First-principles data

formula, symmetry, system, method, remark, result, expt.
MgZrPdAl, F-43m, -, MS2, -, density of states within about 0.2 eV of the Fermi level 0.433 states/eV per atom; mean Fermi velocity 5.197 10⁵ m/s, -
LaMg6In2, #123, -, GGA-PBEsol, -, density of states within about 0.2 eV of the Fermi level 0.426 states/eV per atom, -
Co4HfNbSi4, #65, under uniaxial strain of +2.4% in the [100] direction, WC, -, density of states within about 0.2 eV of the Fermi level 0.533 states/eV per atom, -
AlB2-type ZrB2, P6/mmm, +1.5% shear strain between [0001] and [1-100], WC, -, density of states within about 0.2 eV of the Fermi level 0.109 states/eV per atom, -
Ti2RhZn, #225, -, LAK, -, density of states within about 0.2 eV of the Fermi level 0.974 states/eV per atom; mean Fermi velocity 2.586 10⁵ m/s, -
Lu4Ir2AgAuC2, #139, +3.38% shear deformation between [100] and [001], HSE, -, density of states within about 0.2 eV of the Fermi level 0.209 states/eV per atom; energy relative to the unstrained cell 3.218 meV/atom; shear stress 1.672 GPa, -
BaPt2Cu3, #191, -, SG4, -, density of states within about 0.2 eV of the Fermi level 0.334 states/eV per atom, -
TaSnSSe3, #156, -, HISS+SOC, -, density of states within about 0.2 eV of the Fermi level 0.285 states/eV per atom, -
GaSb, #166, -, GGA-PBEsol, -, density of states within about 0.2 eV of the Fermi level 0.047 states/eV per atom; shear modulus (Hill average) 28.68 GPa; Young's modulus (Hill average) 72.22 GPa; energy relative to the zinc blende structure 74.32 meV/atom; Poisson's ratio (Hill average) 0.259; Vickers hardness (empirical estimate) 4.330 GPa, "GaSb (F-43m): shear modulus = 34.2 GPa (isotropic average of measured elastic constants), Knoop hardness = 4.41 GPa; GaSb (cubic, F-43m): Young's modulus = 76 GPa (298 K); GaSb (sphalerite, F-43m): Poisson's ratio = 0.3"
ScMnCuPt, #216, -, GGA-PBEsol, -, density of states within about 0.2 eV of the Fermi level 0.642 states/eV per atom; mean Fermi velocity 4.888 10⁵ m/s; spin polarisation near the Fermi level -13.08 %; shear modulus (Hill average) 29.34 GPa; Young's modulus (Hill average) 82.17 GPa; elastic constant C11 148.0 GPa, -
Zr2V3Cr, R-3m, -, AM05, -, density of states within about 0.2 eV of the Fermi level 1.489 states/eV per atom, -
LiSrZnF6, P312, "+1.5% biaxial strain in the (0001) plane, other dimensions held", r²SCAN, -, "density of states within about 0.2 eV of the Fermi level 1.059 states/eV per atom; energy relative to the unstrained cell 2.458 meV/atom; mean in-plane stress, positive in tension 1.843 GPa", -
Mg3Pd2In, #123, -, GGA-PBEsol, -, density of states within about 0.2 eV of the Fermi level 0.326 states/eV per atom; shear modulus (Hill average) 14.06 GPa; Young's modulus (Hill average) 39.36 GPa; elastic constant C11 86.86 GPa; elastic constant C12 60.47 GPa; elastic constant C13 68.98 GPa, -
Mn2FeZn, #216, -, DFT-LDA, -, density of states within about 0.2 eV of the Fermi level 1.500 states/eV per atom; mean Fermi velocity 1.124 10⁵ m/s; spin polarisation near the Fermi level 47.30 %; largest spin moment on one atom 2.764 μB, -
RhSn2, #225, -, DFT-LDA, -, density of states within about 0.2 eV of the Fermi level 0.374 states/eV per atom; mean Fermi velocity 8.593 10⁵ m/s; shear modulus (Hill average) 35.86 GPa; Young's modulus (Hill average) 98.13 GPa; elastic constant C11 177.1 GPa; elastic constant C12 97.44 GPa, -
MgY3N, #221, "+3% (001) biaxial strain, out-of-plane dimension fixed", GGA-PBEsol, "doubtful: the average over energy may be far from the value at the Fermi level itself, and can even change the other way", density of states within about 0.2 eV of the Fermi level 1.076 states/eV per atom, -